How well do first-principles methods describe Zr5Te4 (I4/m)?

Volume
- calculated, PET-OMat-S (machine-learned potential): 25.4 Å³/atom
- calculated, MACE-MPA-0 (machine-learned potential): 25.55 Å³/atom
- calculated, CHGNet 0.3.0 (machine-learned potential): 25.82 Å³/atom
- calculated, SevenNet-0 (machine-learned potential): 25.63 Å³/atom
- calculated, r2SCAN+rVV10: 25.06 Å³/atom
- calculated, SevenNet-l3i5 (machine-learned potential): 25.61 Å³/atom
- calculated, DFT-PBE: 25.39 Å³/atom
- calculated, DFT-r2SCAN: 25.44 Å³/atom
- calculated, DFT-PBEsol: 24.34 Å³/atom
- calculated, PET-OMAD-S (machine-learned potential): 24.39 Å³/atom
- lab: 24.74 Å³/atom (293 K, diffraction)

Lattice constant c
- calculated, DFT-r2SCAN: 3.881 Å
- lab: 3.842 Å (293 K, diffraction)

Lattice constant a
- calculated, DFT-r2SCAN: 10.86 Å
- lab: 10.766 Å (293 K, diffraction)